Q: What does HISS give for cubic Ni₃Nb in Pm-3n?
A: The cell volume per atom is 12.0 Å³/atom.
In experiments on Ni3Nb (Pmmn), the volume is 12.44 Å³/atom (diffraction).

Q: What does HSE06 give for rhombohedral PbB₂SnO₆ in R-3?
A: The calculated band-gap energy is 4.91 eV.

Q: What does PET-MAD-S 1.6 (machine-learned potential) give for monoclinic Mg₃Sr₃Ca₄Ba₂ in C2/m?
A: The formation energy from the elements is 0.00 eV/atom.

Task: estimate the LDA result for tetragonal Sb₂Se in P4/nmm.
Answer: density of states N(E) averaged over approximately EF ± 0.2 eV 0.456 states/eV per atom

Q: What does r²SCAN give for tetragonal Mg₂BaAs₂ in I4/mmm (using the BaMg₂P₂ cell parameters)?
A: The mean nearest-neighbour (NN) spacing is 2.797 angstrom and the avg. NN distance at the As site (4 neighbors) is 2.623 angstrom.

Q: What does PBEsol give for trigonal GaIn₂Sc₃N₆ in P3m1 (strained +2.25% in shear between [1-100] and [0001])?
A: The calculated smallest valence-to-conduction band gap at the same k-point is 1.266 eV.

Q: What does MACE-MPA-0 (machine-learned potential) give for rhombohedral Cu₂MgSr in R-3m?
A: The K0 is 35 GPa.

Q: What does PET-OMat-S (machine-learned potential) give for Na2HgGeSSe3 in Cm?
A: The formation energy from the elements is -0.60 eV/atom.